DFT results

Calculations on Pb<sub>4</sub>CI<sub>4</sub> [#139] with PET-MAD-S 1.6 (machine-learned potential) yield a volume of 32.0 Å³/atom. With PBE, we obtain for rocksalt germanium carbide [#225] an electronic density of states near the Fermi level (within about 0.2 eV) of 0.449 states/eV per atom, a Fermi-surface average of v<sub>F</sub> of 7.013 10⁵ m/s, a Voigt–Reuss–Hill shear modulus of 94.02 GPa, a Hill-averaged Young's modulus of 233.9 GPa, a C<sub>11</sub> of 245.6 GPa and a C<sub>12</sub> of 105.8 GPa. With MS2, we obtain for zincblende boron nitride (pressurized to 6 GPa) a directionally averaged hole effective mass (harmonic mean) of 0.521 m_0. In the lab, RbH (Fm-3m) shows a volume of 27.50 Å³/atom (diffraction). With PBE, we obtain for rubidium hydride [#194] a volume of 33.0 Å³/atom. Calculations on SnNbO<sub>4</sub> [#65] (pressurized to 3 GPa) with PBEsol yield a unit cell dimension a of 6.742 Å, a b lattice parameter of 6.859 Å, a unit-cell edge length c of 3.074 Å, a crystal density of 6.439 g/cm^3 and a mean NN distance of 2.021 Å. With PBE, we obtain for a sheet of iron(II) chromate a total magnetic moment per atom of 0.69 μ_B/atom. With LDA, we obtain for ordered Ge<sub>0.1</sub>Si<sub>0.9</sub> [#160] (+1.5% isotropic strain within the (0001) plane) a directionally averaged hole effective mass (harmonic mean) of 0.215 m_0, a strain energy per atom of 5.884 meV per atom and an average in-plane stress (tensile positive) of 3.107 GPa. Calculations on Zn<sub>2</sub>Sc<sub>2</sub>CP<sub>2</sub> [#187] (-1.2% isotropic strain within the (0001) plane) with PW91 (remark: doubtful: it includes the strain energy of another functional's geometry) yield a strain energy per atom of 2.945 meV per atom. In the lab, C (Fd-3m) shows a = 3.57 Å (cubic, 298 K) and a density of 3.51 g/cm³ (diamond, 298 K, type I). Calculations on carbon [#227] with PBEsol yield a unit cell dimension a of 3.554 Å, a crystal density of 3.555 g/cm^3, a mean NN distance of 1.539 Å, a minimum first-shell distance around C of 1.539 Å and a longest C bond length in the first coordination shell of 1.539 Å. With WC+SOC, we obtain for CrNbCN [#156] a computed bandgap energy of 0.00 eV. With PBE+D3(BJ), we obtain for TaHf<sub>2</sub>S<sub>5</sub>Se [#8] a volume of 20.8 Å³/atom. In experiments on unstrained Zr0.5Ti0.5O2 (alloy, Pbcn), the band gap is 3.65 eV (diffuse reflectance at room temperature). Calculations on ordered Zr<sub>0.5</sub>Ti<sub>0.5</sub>O<sub>2</sub> [#119] (-1% isotropic strain within the (001) plane) with PBE yield a computed bandgap energy of 2.25 eV.